[HSE] O4 Ti1 Zr1 [C2], biaxially strained by +3% in the (001) plane: calculated minimum vertical band gap = 4.905 eV; vs measured: unstrained O4 Ti1 Zr1 (alloy, Pbcn): band gap = 3.65 eV (diffuse reflectance at room temperature)
[GGA-PBEsol] C1 La2 N2 O2 [P-3m1]: calculated minimum vertical band gap = 3.843 eV
[HSEsol] Al3 As1 Ga1 P3 [Pmm2]: calculated minimum vertical band gap = 2.126 eV
[evGW0@r2SCAN] Cs1 Rb1 Te1 [P4/nmm]: calculated minimum vertical band gap = 3.274 eV
[DD-RSH-CAM] NaLi2YP2 [P-3m1]: calculated minimum vertical band gap = 2.129 eV
[HSE] Mg1 N4 W1 Zn2 [I-42m]: calculated minimum vertical band gap = 3.599 eV
[HSE] h-BN [P63/mmc], biaxially strained by -2.4% in the (0001) plane: calculated minimum vertical band gap = 6.179 eV; vs measured: BN (hexagonal (h-BN), P63/mmc): smallest direct gap = 6.4 eV (film, 300 K, photocurrent spectroscopy)
[HISS] CuAt [F-43m]: calculated minimum vertical band gap = 1.791 eV